Calculated properties

Q: What does DFT (r2SCAN) give for Pt₃B (Imm2)?
A: The volume is 13.5 Å³/atom.

Task: estimate the r²SCAN+U shifted to the HSE06 gap result for K₂MnU₃O₁₂ (R-3m).
Answer: refractive index at long wavelengths 2.10, electronic permittivity 4.40, refractive index at 589 nm 2.21, birefringence at long wavelengths 0.074, birefringence at 589 nm 0.086 and Abbe number 12

Q: What does DFT (r2SCAN) give for Sc₅Ga₅Al₂ (C2/m)?
A: The electrons per atom (filled shells, Al 3p) is 2.2 and the band centre from the Fermi level (filled shells, Al 3p) is -3.53 eV.

Q: What does r²SCAN+rVV10 give for C₁₅H₁₃FN₂O (P2₁)?
A: The electrons per atom (filled shells, N 2p) is 3.8, the band centre from the valence band top (filled shells, N 2p) is -4.24 eV, the electrons per atom (filled shells, F 2p) is 5.3 and the band centre from the valence band top (filled shells, F 2p) is -5.87 eV.

Task: estimate the DFT (r2SCAN) result for Sc₅SiSe₄ (I4/m).
Answer: permittivity at 633 nm (ε1) 5.6 and permittivity at 633 nm (ε2) 5.7

Task: estimate the DFT (r2SCAN) result for SrAgGa₃ (Cmcm).
Answer: reflectance (450 nm) 53 %, reflectance (550 nm) 57 %, reflectance (633 nm) 61 % and reflectance (650 nm) 62 %

Q: What does DFT (r2SCAN) give for Sr5Au2Bi (I4/mcm)?
A: The states at Fermi level with spin-orbit coupling is 0.47 per eV per atom.

Q: What does r²SCAN+U give for NiUO₄ (Imma)?
A: The elastic constant (C11) is 315 GPa, the elastic constant (C12) is 48.3 GPa, the elastic constant (C13) is 15.6 GPa, the elastic constant (C22) is 283 GPa, the elastic constant (C23) is 66.5 GPa and the elastic constant (C33) is 236 GPa.

Q: What does r²SCAN+rVV10 give for Cu₂SbTe₂ (P6₃/mmc)?
A: The interband ε2 (3 eV) is 7.8 and the interband ε2 (5 eV) is 9.5.

Q: What does DFT (r2SCAN) give for ordered Rb₀.₄Li₀.₆F (Ibam)?
A: The electron mass (along a) is 0.62 m_e, the electron mass (along c) is 0.70 m_e and the electron mass (along b) is 0.85 m_e.

Q: What does DFT (r2SCAN) give for TlGaSiO₄ (P6₃)?
A: The field gradient Vzz (Tl) is -3.76 ×10²¹ V/m², the field gradient's asymmetry (Tl) is 0.00, the field gradient Vzz (Ga) is 1.60 ×10²¹ V/m², the field gradient's asymmetry (Ga) is 0.00, the quadrupole coupling size (Ga) is 6.63 MHz and the highest NQR line (Ga) is 3.32 MHz.

Task: estimate the r²SCAN+rVV10 result for KTbGeS4 (P21).
Answer: hole mass (along b) 0.33 m_e, hole mass (at 7° from a) 4.0 m_e and hole mass (at 7° from the normal to the ab plane) 15 m_e

Task: estimate the DFT (r2SCAN) result for CaGeO₃ (R-3).
Answer: formation energy -2.45 eV/atom
Experiment gives CaGeO3 (P-1) a formation enthalpy of -1280 kJ/mol (298 K, thermochemical tables).

Task: estimate the DFT (r2SCAN) result for SrAuZn2Al (Imm2).
Answer: quadrupole coupling size (Al) 3.48 MHz and highest NQR line (Al) 1.04 MHz

Q: What does r²SCAN+rVV10 give for BaAu₂InBi (I-4m2) (remark: metallic, and in good metals electrons carry most of the heat)?
A: The bulk over shear modulus is 3.57, the longitudinal sound speed is 2.88 km/s, the transverse sound speed is 1.30 km/s, the mean sound speed is 1.47 km/s, the Debye temperature is 145 K and the minimum lattice thermal conductivity is 0.34 W/(m K).

Q: What does DFT (r2SCAN) give for Hf4Ir5Zn (P4/mmm)?
A: The reflectance (450 nm) is 42 %, the reflectance (550 nm) is 41 %, the reflectance (633 nm) is 47 % and the reflectance (650 nm) is 49 %.

Task: estimate the DFT (r2SCAN) result for double perovskite Ca₂GaNbO₆.
Answer: electron density of states mass 3.0 m_e, effective density of conduction states at 300 K 1.3e+20 per cm³, distance to the next conduction band 0.00 eV, hole mass 4.3 m_e, hole density of states mass 9.0 m_e and effective density of valence states at 300 K 6.7e+20 per cm³

Q: What does DFT (r2SCAN) give for Na₂EuIO₆ (P2₁/c)?
A: The site moments (Eu) is 5.93 μB.

Q: What does r²SCAN+rVV10 give for C24H22Cl2CoN6O2 (P-1)?
A: The formation energy is -0.15 eV/atom.

Task: estimate the DFT (r2SCAN) result for BaY₂Ge₃O₁₀ (P2₁/m).
Answer: electron density of states mass 0.47 m_e, effective density of conduction states at 300 K 8.1e+18 per cm³, distance to the next conduction band 0.86 eV, hole mass 9.9 m_e, hole density of states mass 9.1 m_e and effective density of valence states at 300 K 6.9e+20 per cm³

Q: What does DFT (r2SCAN) give for RuSbO₄ (P2₁/c)?
A: The field gradient Vzz (Ru) is -12.9 ×10²¹ V/m², the field gradient's asymmetry (Ru) is 0.51, the quadrupole coupling size (Ru) is 143 MHz, the highest NQR line (Ru) is 41.0 MHz, the field gradient Vzz (Sb) is -8.20 ×10²¹ V/m² and the field gradient's asymmetry (Sb) is 0.18.

Task: estimate the DFT (r2SCAN) result for Ti3TaPd2 (P4/mmm).
Answer: bulk modulus 160 GPa

Task: estimate the DFT (r2SCAN) result for K2InCl5·H2O (Pnma).
Answer: electron mass (along b) 0.46 m_e, electron mass (along a) 0.60 m_e and electron mass (along c) 0.62 m_e

Q: What does DFT (r2SCAN) give for Co₂PdPt₂ (C2/m)?
A: The shear modulus is 79.4 GPa, the Young's modulus is 211 GPa, the Poisson ratio is 0.33, the density is 14.8 g/cm³, the hydrostatic bulk modulus is 208 GPa and the universal anisotropy index is 0.71.